Simulation summary

MACE-MPA-0 (machine-learned potential) gives beta-copper monochloride a formation energy of -0.48 eV/atom. In experiments on CuCl (F-43m), the formation enthalpy is -137 kJ/mol (298 K).
optB86b-vdW gives WHfCAl (R3m, rhombohedral) (remark: doubtful: it includes the strain energy of another functional's geometry) a formation energy of -0.35 eV/atom.
PBEsol gives Hf2TaTiN4 (Cmmm) a formation energy of -1.67 eV/atom.
SevenNet-0 (machine-learned potential) gives TiSiC2 (P6_3mc, hexagonal) a formation energy of -0.27 eV/atom.
RPBE gives α-Ga4GeO8 (C2/m) (remark: doubtful: it includes the strain energy of another functional's geometry) a formation energy of -1.54 eV/atom.
PBE predicts that LaLuAl2O6 (R32, rhombohedral) has a formation energy of -3.29 eV/atom.
PET-OMAD-S (machine-learned potential) predicts that a 2D sheet of Bi2SeTe2 has a formation energy of -0.28 eV/atom.
MACE-MPA-0 (machine-learned potential) predicts that Co3Fe (P4/mmm, tetragonal) (remark: not the ground state) has a formation energy of 0.03 eV/atom.
vdW-DF2 gives rock-salt LiBr (Fm-3m) a formation energy of -1.93 eV/atom. Measurements on it find a formation enthalpy of -83.9 kcal/mol (NaCl type, 298 K).
PBEsol gives SnCSe4 (C2/m, monoclinic) a formation energy of 0.32 eV/atom.
MACE-MPA-0 (machine-learned potential) predicts that TaSi4C5 (P3m1, trigonal) has a formation energy of -0.14 eV/atom.
SevenNet-l3i5 (machine-learned potential) gives ilmenite CdTiO3 (R-3) a formation energy of -2.27 eV/atom. In experiments on it, the formation enthalpy is -1231 kJ/mol, or -2.551 eV/atom (298 K, Barin's thermochemical tables).
r2SCAN+rVV10 predicts that NiVBiO6 (Cc, monoclinic) (remark: doubtful: it includes the strain energy of another functional's geometry) has a formation energy of -1.48 eV/atom.
SevenNet-0 (machine-learned potential) predicts that ordered HgS0.5Te0.5 (P3m1, trigonal) has a formation energy of -0.13 eV/atom.
r2SCAN gives Al6N5As (Cm, monoclinic) a formation energy of -1.20 eV/atom.
MACE-MPA-0 (machine-learned potential) predicts that lanthanum scandium oxide (LaScO3) (P3m1, trigonal) has a formation energy of -3.49 eV/atom.
PET-MAD-S 1.6 (machine-learned potential) gives Ta5AlC6 (Pmmm, orthorhombic) a formation energy of -0.62 eV/atom.
MACE-MPA-0 (machine-learned potential) predicts that Fe3Co2Pd (P-3m1, trigonal) has a formation energy of 0.03 eV/atom.
PET-MAD-S 1.6 (machine-learned potential) predicts that In2GaYN4 (P3m1) has a formation energy of -0.58 eV/atom.
vdW-DF-cx gives CaNSe3 (R-3, rhombohedral) (remark: doubtful: it includes the strain energy of another functional's geometry) a formation energy of -0.38 eV/atom.
PET-OMat-S (machine-learned potential) predicts that ordered Sn0.125Si0.875 (R3m, rhombohedral) has a formation energy of 0.09 eV/atom.
PBE gives hafnium disilicide (HfSi2) (P6/mmm, hexagonal) (remark: doubtful: it includes the strain energy of another functional's geometry) a formation energy of -0.15 eV/atom.
PBEsol gives W3AlC2 (P6_3/mmc, hexagonal) a formation energy of 0.09 eV/atom.
PET-OMat-S (machine-learned potential) predicts that iron monosulfide (FeS) (P4/nmm, tetragonal) (remark: doubtful: it includes the strain energy of another functional's geometry) has a formation energy of -0.52 eV/atom. Experiment gives FeS (α, iron-rich pyrrhotite) a formation enthalpy of -100 kJ/mol.
PET-OMat-S (machine-learned potential) predicts that CuAlSiSe4 (I-4, tetragonal) has a formation energy of -0.53 eV/atom.
r2SCAN gives Ruddlesden-Popper Ba2ZrO4 (I4/mmm, tetragonal) (remark: doubtful: it includes the strain energy of another functional's geometry) a formation energy of -3.36 eV/atom.
PET-MAD-S 1.6 (machine-learned potential) gives ordered Hf0.25Ti0.75Si2 (Amm2, orthorhombic) a formation energy of -0.54 eV/atom.
PBE gives D022 titanium trialuminide (I4/mmm, tetragonal) a formation energy of -0.42 eV/atom. When it is measured, the formation enthalpy is -145.6 kJ/mol (300 K).
MACE-MPA-0 (machine-learned potential) predicts that MoGeSi (Cm) has a formation energy of -0.31 eV/atom.
LDA predicts that W2S3Te (P3m1) (remark: doubtful: it includes the strain energy of another functional's geometry) has a formation energy of -0.71 eV/atom.
r2SCAN gives GaAl2BN4 (Pmm2, orthorhombic) a formation energy of -1.03 eV/atom.
r2SCAN predicts that Li3SbS4 (I-43m) has a formation energy of -0.86 eV/atom.